With PET-MAD-S 1.6 (machine-learned potential), we obtain for KMgH3 (Pm-3m) (-2.25% uniaxial strain along [111]) a volume of 12.4 Å³ per atom. Experimentally, unstrained KMgH3 (Pm-3m) has a volume of 13.04 Å³/atom (diffraction).